First-principles data

formula; space group; case; experiment; method; remark; calculated band-gap energy [eV]
In2Al8P5Sb2As3; Cm; -; -; revPBE; -; 0.54
ordered Sc0.5In0.5N(001) surface; I41/amd; film thickness 9.1 Å; -; GGA-PBEsol; -; 0.24
ordered Hf0.5Zr0.5O2(010) surface; P21/m; film thickness 5.4 Å; -; HSE06@PBE; -; 4.73
Pb4S2SeTe(11-20) surface; R3m; film thickness 8.8 Å; -; GGA-PBE; -; 1.27
HfSSe; P3m1; nanosheet, 3 monolayers; -; GGA-PBE; -; 0.63
HfNbSe4; -; nanosheet; -; GGA-PBEsol; -; 0.00
beta-GaS; P63/mmc; sheet, 1 layer; GaS (2H hexagonal, P63/mmc): band gap = 2.7 eV (few layers, 5 layers, spectroscopic imaging ellipsometry); HSE06@PBE; -; 3.26
TlAlSe2; I4/mcm; -; -; HSE03; -; 0.78
HfBr4; P2/c; -; -; SCAN; -; 3.49
B20-type MnGe; -; -; band gap = 0 eV (a metal, no gap); r²SCAN; -; 0.00
Li2O; Fm-3m; (111) surface, 21.4 Å film; bulk Li2O (Fm-3m): band gap = 8.0 eV; PBE+D3; -; 3.35
Al2Si2O7(001) surface; C2/c; film thickness 13.2 Å; -; PBE0@PBE; -; 7.19
BiSbGa2Te6; Pm; nanosheet, 2 monolayers; -; HSE06@PBE; -; 0.57
corundum-type In2O3(0001) surface; -; film thickness 9.7 Å; bulk In2O3 (corundum (α), R-3c): optical gap = 3.7 eV; LDA; -; 1.53
ordered Mg0.25Cd0.75; -; (111) surface slab, thickness ~10 Å, Zn replacing the outermost Cd atoms; -; GGA-PBE; -; 0.00
CoFe; -; (110) surface slab, thickness ~8 Å, Al replacing the outermost Fe atoms; -; LDA; -; 0.00
orthorhombic MgSiN2(010) surface; Pna21; film thickness 16.2 Å; bulk MgSiN2 (wurtzite-type superstructure, orthorhombic, Pna21): band gap = 5.6 eV (powder, X-ray absorption and emission spectroscopy); GGA-PBE; -; 3.09
3R-MoTe2; -; nanosheet, 2 monolayers; MoTe2 (phase not stated): optical gap = 1.1 eV (monolayer, A-exciton energy); rev-vdW-DF2; -; 0.96
VAsO5; Pmn21; -; -; optB88-vdW; -; 1.62
HfSnS2Se2; P2/m; -; -; HSEsol; doubtful: so small a gap may close between the k-points; 0.09
ordered Ge0.5Si0.5O2(010) surface; P21/c; film thickness 4.3 Å; -; LDA; -; 3.04
InP(110) surface; -; film thickness 8.3 Å; bulk InP (cubic (-43m), F-43m): band gap = 1.35 eV; PW91; -; 1.29
Sn2SiGeO8; Immm; -; -; LDA; -; 1.50
Y4SbAsS3; P-6m2; -; -; GGA-PBE; -; 0.00
Be2AlNi3; P-3m1; -; -; GGA-PBEsol; -; 0.00
ordered In0.2Ga0.8As(100) surface; I-4; film thickness 18.2 Å; In0.2Ga0.8As (alloy, F-43m): band gap = 1.13 eV (film, 300 K, direct, epitaxial single crystal on (100) GaAs, n = 1e17 to 1e18 cm-3, electroreflectance); HSE06; -; 1.43
Tl2BiSbSe4(010) surface; C2/m; film thickness 8.4 Å; -; GGA-PBEsol; -; 1.04
wurtzite GaAs; P63mc; (10-10) surface, 10.4 Å film; bulk GaAs (zincblende, F-43m): band gap = 1.43 eV; HSE06@PBE; -; 1.61
tetragonal ZrOS; -; -; -; GGA-PBEsol; -; 0.59
MgBiSbO6; P42nm; -; -; r2SCAN+D3(BJ); -; 0.84
scheelite-type ZrGeO4; -; -; -; mBJ; -; 5.31
3C-SiC(110) surface; F-43m; H-capped slab of thickness 12.3 Å; bulk SiC (beta, F-43m): band gap = 2.4 eV; HSE06@PBE; -; 2.75